Simulation summary

Ti5NbN6 (P-3m1) | GFN1-xTB (tight binding) (remark: without LO-TO splitting) | highest-frequency Γ mode without LO–TO splitting 468 cm⁻¹
MnFeB2 (Amm2), +4.5% biaxial strain in the (001) plane | r²SCAN | cell volume per atom 8.9 Å^3/atom
Na2SbO3F (I4mm) | r²SCAN+D3(BJ) | orientationally averaged effective hole mass (harmonic average) 1.336 m_0
rhombohedral Bi | HSE06 | density of electronic states g(E) within roughly 0.2 eV on either side of the Fermi level 0.052 states/eV per atom
Mn5Ir (C2/m) | MACE-MPA-0 (machine-learned potential) (remark: not the ground state; without LO-TO splitting) | highest-frequency Γ mode without LO–TO splitting 212 cm⁻¹
Sn3Si5 (P-43m) | HSE06 | formation energy per atom 0.15 eV atom⁻¹
MoAgNi2 (Pmm2) | BLYP | density of electronic states g(E) within roughly 0.2 eV on either side of the Fermi level 1.091 states/eV per atom | average band velocity magnitude at E_F 2.523 10⁵ m/s
Ba2SrB2O6 (C2/m) | r²SCAN (remark: without LO-TO splitting) | highest-frequency Γ mode without LO–TO splitting 1230 cm⁻¹
ZnIn2GeN4 (I-42m) | vdW-DF2 | cell volume per atom 14.7 Å^3/atom
VB3 (R-3m) | HSE06 (remark: without LO-TO splitting) | highest-frequency Γ mode without LO–TO splitting 945 cm⁻¹
W2Se3Te (P3m1), biaxial ε_∥ = +3%, (0001) plane | rVV10 | cell volume per atom 23.6 Å^3/atom
ZrNH (F-43m) | PBEsol+U | cell volume per atom 10.3 Å^3/atom
TiNH (F-43m) | PBEsol (remark: without LO-TO splitting) | highest-frequency Γ mode without LO–TO splitting 1104 cm⁻¹
BaCaGa4O8 (Imm2), 15 GPa | HSE06 | calculated minimum vertical band gap 5.244 eV
Li3Sc3Ag3Al2Ga (Imm2), biaxial ε_∥ = -0.5%, (001) plane | PBEsol (remark: doubtful: the gap is so narrow that the bands may be crossed or inverted) | calculated minimum vertical band gap 0.049 eV
ZrSn3S7Se (P3m1) | rVV10 | cell volume per atom 23.9 Å^3/atom
Ca3Al4Cd2 (P-62m) | SCAN+rVV10 | calculated bandgap energy 0.00 eV
HfMnAuRh (F-43m) | LDA | density of electronic states g(E) within roughly 0.2 eV on either side of the Fermi level 0.811 states/eV per atom | average band velocity magnitude at E_F 4.682 10⁵ m/s | spin polarization near E_F -24.90 % | maximum site-projected spin moment 3.531 Bohr magnetons
Cd2SSe (P-4m2) | HSE12 | calculated bandgap energy 2.01 eV
SOBr2 (P21/m) | HSE06+D3(BJ) | formation energy per atom -0.57 eV atom⁻¹
Ni3Ag3O4 (R-3m) | r²SCAN | density 6.473 g/cm3 | nearest-neighbor distance averaged over all atoms 1.913 Å | a-axis lattice constant 6.074 Å | lattice parameter c 13.58 Å | average distance from the Ni site to its 2 nearest neighbors 1.808 Å
MnIr3 (P2/m) | HSE06 | total magnetic moment per atom 0.00 μB per atom
LiCuS (P-6m2) | PET-OMat-S (machine-learned potential) | shear modulus (VRH average) 8.22 GPa | aggregate Young's modulus Y (VRH) 23.53 GPa | elastic stiffness coefficient c11 132.2 GPa | elastic stiffness coefficient c12 120.9 GPa | elastic stiffness coefficient c13 6.10 GPa | elastic stiffness coefficient c33 68.15 GPa
RuAl (P213), lattice parameters set to PtAl values | LDA | calculated bandgap energy 0.00 eV [experiment: unstrained RuAl (Pm-3m): band gap = 0 eV (metallic, no gap)]